DFT results

Co3Al2Si (P4/mmm), (110) slab, slab thickness = 5.9 Å / hybrid DFT (HSE06) / calculated band gap 0.00 eV
ZnHfN2 (R-3m), (10-10) surface, 9.5 Å film / DFT (PBEsol) / calculated band gap 0.00 eV
Ge6TeS5 (Cm) / rev-vdW-DF2 / calculated band gap 0.54 eV
YMoN3 (Ama2) / HSEsol / calculated band gap 1.99 eV
Ti3CuGa3 (C2/m), (100) surface, 9.8 Å film / DFT (r2SCAN) / calculated band gap 0.00 eV
SrMoO4 (strontium molybdate) (Cmcm), (100) slab, slab thickness = 11.4 Å / TASK / calculated band gap 5.00 eV
Zn3Al2Te6 (R3) / GAM / calculated band gap 1.62 eV
Sr2NiO3Cl (P4/nmm), (100) slab, slab thickness = 5.7 Å / DFT (LDA) / calculated band gap 0.00 eV
GaTe (gallium telluride) (R-3m), free-standing 2D crystal, thickness of 3 layers / HISS / calculated band gap 1.52 eV; vs lab value: GaTe (C2/m): band gap = 1.67 eV (nanostructure, 4 layers, room-temperature photoluminescence peak)
AuInSn (F-43m), (110) slab, slab thickness = 4.7 Å / HSEsol+SOC / calculated band gap 0.00 eV
ScNiPt3Au (R3m) / DFT (r2SCAN) / calculated band gap 0.00 eV
La3Pd, thin film exposing the (100) face, thickness ~7 Å, Y replacing the outermost La atoms / HSE12s / calculated band gap 0.00 eV
MgZnO2 (Pmma), (100) surface, 19.1 Å film / hybrid DFT (HSE06) / calculated band gap 4.04 eV; vs lab value: Mg0.5Zn0.5O (alloy): band gap = 4.5 eV (film)
ScZrP2 (P4/mmm) / hybrid DFT (HSE06) / calculated band gap 0.00 eV
Sc5S2 (C2/c), (001) surface, 12.4 Å film / r²SCAN+D3(BJ) / calculated band gap 0.00 eV
CoNi4Cu5 (C2/m) / hybrid DFT (HSE06) / calculated band gap 0.00 eV
InTe (indium monotelluride) (I4/mcm) / hybrid DFT (HSE06) / calculated band gap 0.00 eV; vs lab value: band gap = 0.4 eV (tetragonal TlSe-type, 77 K, scanning tunnelling spectroscopy)
Pd6HfGe4 (P-6m2) / hybrid DFT (HSE06) / calculated band gap 0.00 eV
Ca2LaNbO6 (C2/m) / revM11 / calculated band gap 10.41 eV
Ge3Se5O (P1) / AM05 / calculated band gap 1.06 eV
hcp barium (P63/mmc) / MS-PBEl / calculated band gap 0.00 eV; vs lab value: Ba (Im-3m): band gap = 0 eV (a metal, no gap)
Rb2PdF3Br (Amm2), (110) slab, slab thickness = 7.2 Å / hybrid DFT (HSE06) (remark: doubtful: the cells may differ in a second way, such as a distortion that only some of them made, so their differences needn't come from the stated change) / calculated band gap 3.73 eV
HfTi4C2N3 (C2/m) / hybrid DFT (HSE06) / calculated band gap 0.00 eV
Ti3SiO8 (Immm) / QSGW / calculated band gap 3.97 eV
MoW3Ru10Cu2 (Imm2) / DFT (r2SCAN) / calculated band gap 0.00 eV
BaSrCl4 (R-3m), (11-20) surface, 10.0 Å film / hybrid DFT (HSE06) / calculated band gap 5.93 eV
Ba8Au2P (C2/m), (100) surface, 13.2 Å film / hybrid DFT (HSE06) / calculated band gap 0.00 eV
Ga3SeS2 (Cm) / r²SCAN+D3(BJ) / calculated band gap 1.79 eV
SrCuCo2F8 (Cmmm), (010) slab, slab thickness = 10.8 Å / hybrid DFT (HSE06) / calculated band gap 2.04 eV
InAl2Sb3 (Cc), (010) slab, slab thickness = 20.0 Å / hybrid DFT (HSE06) / calculated band gap 1.26 eV
SrY2S3 (P-3m1), (11-20) slab, slab thickness = 7.9 Å / DFT (PBEsol) / calculated band gap 0.00 eV
KPtO6I (P312), (11-20) surface, 10.4 Å film / hybrid DFT (HSE06) / calculated band gap 2.25 eV